HSE06 predicts that a neutral gallium-site vacancy (V<sub>Ga</sub>) (site 1 of 3) in Ga<sub>5</sub>AlN<sub>6</sub> (C222) (24 atoms/cell) (remark: doubtful: the cell, or its vacuum, may be too small for this result) has a calculated largest gap near E<sub>F</sub> of 1.193 eV, a calculated energy gap between occupied and unoccupied states of 1.193 eV, a total magnetic moment per cell of 1 μB and a highest spin moment of any atom of 0.428 μB.
In experiments on CuGaO2 (R-3m), the band gap is 2.55 eV (powder, optical absorption). PBEsol+SOC gives delafossite CuGaO<sub>2</sub> a calculated largest gap near E<sub>F</sub> of 0.960 eV and a calculated energy gap between occupied and unoccupied states of 0.960 eV.
As measured, undoped WO3 (P21/c) has a band gap of 2.62 eV. PBEsol predicts that a scandium-for-tungsten substitution (Sc<sub>W</sub>) (site 1 of 2) in gamma-WO<sub>3</sub> (1 out of 8) (remark: doubtful) has a calculated largest gap near E<sub>F</sub> of 1.099 eV.
Measurements on undoped MgTi2O5 (pseudobrookite, Cmcm) find a band gap of 3.4 eV. PBEsol gives an indium-for-titanium substitution (In<sub>Ti</sub>) in karrooite (MgTi<sub>2</sub>O<sub>5</sub>) (Cmcm) (1 out of 12) a calculated largest gap near E<sub>F</sub> of 2.786 eV and a calculated energy gap between occupied and unoccupied states of 0.000 eV.
r2SCANh predicts that PbB<sub>2</sub>Se<sub>4</sub> (I422) has a calculated largest gap near E<sub>F</sub> of 2.652 eV and a calculated energy gap between occupied and unoccupied states of 2.652 eV.
r2SCAN+SOC gives a neutral Sn-on-S antisite (4-fold site) in CaSn2S4 (Ama2) (28-atom cell) a calculated largest gap near E<sub>F</sub> of 1.011 eV and a calculated energy gap between occupied and unoccupied states of 1.011 eV.
r2SCAN+D4 predicts that CdHgZn2Se4 (P1) has a calculated largest gap near E<sub>F</sub> of 0.705 eV and a calculated energy gap between occupied and unoccupied states of 0.705 eV.
HISS predicts that a neutral oxygen-site vacancy (V<sub>O</sub>) (3-fold site) in Sr<sub>2</sub>FeAs<sub>2</sub>O<sub>6</sub> (C2/m) (33 atoms/cell) (remark: doubtful) has a calculated largest gap near E<sub>F</sub> of 2.930 eV.
HSE06 gives InGa<sub>2</sub>P<sub>3</sub> (P3m1) a calculated largest gap near E<sub>F</sub> of 1.787 eV and a calculated energy gap between occupied and unoccupied states of 1.787 eV.
DSH predicts that PdZnF<sub>4</sub> (I-4) has a calculated largest gap near E<sub>F</sub> of 7.414 eV and a calculated energy gap between occupied and unoccupied states of 7.414 eV.
HLE17 gives ZrSHCl (R3m) a calculated largest gap near E<sub>F</sub> of 2.401 eV and a calculated energy gap between occupied and unoccupied states of 2.401 eV.
r2SCAN gives a chromium-for-manganese substitution (Cr<sub>Mn</sub>) in KMnCl<sub>3</sub> (P-1) (1 out of 6) a calculated largest gap near E<sub>F</sub> of 1.802 eV and a calculated energy gap between occupied and unoccupied states of 1.802 eV.
HSE06 predicts that an antimony-for-tellurium substitution (Sb<sub>Te</sub>) (site 4 of 6) in Mg<sub>2</sub>Cd<sub>5</sub>HgTe<sub>8</sub> (Cm) (doped with 6.25% antimony) (remark: doubtful: a missing or small moment may come from starting with too little spin, or none) has a calculated largest gap near E<sub>F</sub> of 1.335 eV, a total magnetic moment per cell of 0.000 μB and a highest spin moment of any atom of 0.000 μB.
In the lab, undoped La2O3 (P-3m1) shows a band gap of 5.5 eV (optical edge). LDA gives a cadmium-for-lanthanum substitution (Cd<sub>La</sub>) in A-La<sub>2</sub>O<sub>3</sub> (1 out of 18) a calculated largest gap near E<sub>F</sub> of 3.513 eV and a calculated energy gap between occupied and unoccupied states of 0.000 eV.
HSE06 predicts that a neutral Te vacancy (site 2 of 2) in Zn5S2SeTe2 (Cm) (30-atom cell) has a calculated largest gap near E<sub>F</sub> of 2.160 eV and a calculated energy gap between occupied and unoccupied states of 2.160 eV.
PBEsol predicts that a nitrogen-for-oxygen substitution (N<sub>O</sub>) (6-fold site) in RbSr<sub>2</sub>BiO<sub>5</sub> (Immm) (1 out of 20) (remark: doubtful) has a calculated largest gap near E<sub>F</sub> of 0.732 eV.